Simulation summary

formula & symmetry & case & functional & remark & result & observed \\
\hline
rhombohedral RuIr & R-3m & constrained to the RuNi lattice & SCAN & - & density of states within about 0.2 eV of the Fermi level 0.682 states/eV per atom; mean Fermi velocity 8.747 10⁵ m/s & - \\
rhombohedral Na$_2$H$_3$ & R-3c & - & GGA-PBEsol & - & density of states within about 0.2 eV of the Fermi level 0.422 states/eV per atom & - \\
rhombohedral Hf$_2$GeSn & R3m & - & WC & - & volume 21.9 Å³ per atom & - \\
CoZnSiO4 & Imma & -1% biaxial strain in the (100) plane & PET-OMat-S (machine-learned potential) & - & volume 10.0 Å³ per atom & - \\
orthorhombic FePdNi$_2$ & Pmm2 & [010]–[100] shear strain: +2.25% & GGA-PBEsol & - & mean distance to the nearest neighbour 2.489 Å; shortest distance from Ni to its first shell of neighbours 2.444 Å; longest distance from Ni to its first shell of neighbours 2.672 Å & - \\
Ge3Si7 & Imm2 & +1.5% biaxial strain in the (001) plane & GFN1-xTB (tight binding) & - & volume 23.0 Å³ per atom & - \\
orthorhombic Ag$_2$CoSn & Pmm2 & - & GGA-PBE & - & energy of formation 0.20 eV per atom & - \\
rhombohedral NbSi$_4$C$_5$ & R3m & - & GGA-PBEsol & - & volume 11.1 Å³ per atom & - \\
orthorhombic NiSi & Pmmn & - & WC+SOC & - & computed band gap 0.00 eV & NiSi (Pnma): band gap = 0 eV (a metal, no gap) \\
trigonal W$_4$SSe$_7$ & P3m1 & -3% axial strain in the [11-20] direction & GFN1-xTB (tight binding) & - & hole mass (harmonic mean over directions) 0.992 m_e; energy relative to the unstrained cell 10.39 meV/atom; uniaxial stress, positive in tension -6.250 GPa & - \\
monoclinic Al$_3$B$_5$N$_4$P$_4$ & Cm & - & r²SCAN & doubtful: the average over energy may be far from the value at the Fermi level itself, and can even change the other way & density of states within about 0.4 eV of the Fermi level 0.124 states/eV per atom & - \\
hexagonal SnMoSe$_2$Te$_2$ & P-6m2 & - & optB88-vdW & - & energy of formation -0.22 eV per atom & - \\